According to MACE-MPA-0 (machine-learned potential), LaPb₂TaO₆ (lanthanum lead tantalum oxide) (No. 12) has a V/N of 15.8 Å3/atom.
At the PBE level, Ba2TiSnO6 (P4/mmm) shows a lowest Γ-point phonon frequency excluding acoustic modes (imaginary reported as negative) of -295.3 1/cm, an average high-frequency dielectric constant of 5.432, a n_∞ (orientational average) of 2.331 and an optical birefringence (extraordinary minus ordinary) of 0.040.
At the PBE level, a two-dimensional crystal of In₃Al₂GaSe₆ (indium aluminum gallium selenide) (uniaxially strained by +2.25% along a shortest lattice vector) (remark: doubtful) shows an electron affinity of 4.61 eV.
At the r2SCAN level, W₃ReSe₈ (tungsten rhenium selenide) (No. 187) (under an applied pressure of 3 GPa) (remark: doubtful: the average over energy may be far from the value at the Fermi level itself, and can even change the other way) shows an average DOS within approximately ±0.4 eV of the Fermi level of 0.232 states/eV per atom.
At the PBE level, Sc₂GaN₃ (scandium gallium nitride) (No. 156) (ordered P3m1 structure with 17% unlike-atom pairs) shows an enthalpy of formation of -1.23 eV per atom.
According to MACE-MPA-0 (machine-learned potential), TiNiCuGa (P4mm) has a C44 of 55.50 GPa and a Poisson's ratio (Voigt–Reuss–Hill average) of 0.376.
At the HSE06 level, rutile TiO₂ (+3% (110) biaxial strain) shows a theoretical E_g (direct) of 3.346 eV. Experiment gives unstrained TiO2 (rutile, P42/mnm) a smallest direct gap of 3.2 eV.
According to PET-OMAD-S (machine-learned potential), Al₂NP (No. 160) (under uniaxial strain of -0.5% in the [11̄00] direction) (remark: without LO-TO splitting) has a highest phonon wavenumber at q = 0 (without LO–TO splitting) of 647 1/cm.
According to PBE, Hf3Ti6Fe4As (P63/mmc) has a magnetization M of 0.15 μB/atom.
At the PBE+D3 level, rhombohedral KIO₃ (No. 160) (relaxed from R3) shows an enthalpy of formation of -0.86 eV per atom. In experiments on KIO3 (monoclinic), the formation enthalpy is -121.5 kcal/mol, or -1.054 eV/atom (298 K).
At the MS2 level, TaNbO₅ (tantalum niobium oxide) (No. 10) (remark: doubtful) shows an average electron effective mass of 0.68 m₀.
At the rev-vdW-DF2 level, 3R-MoSe2 (R3m) (-0.5% biaxial strain in the (0001) plane) shows a theoretical E_g of 0.84 eV. In the lab, MoSe2 (R3m) shows an optical gap of 1.54 eV (nanostructure, 1 layer, photoluminescence).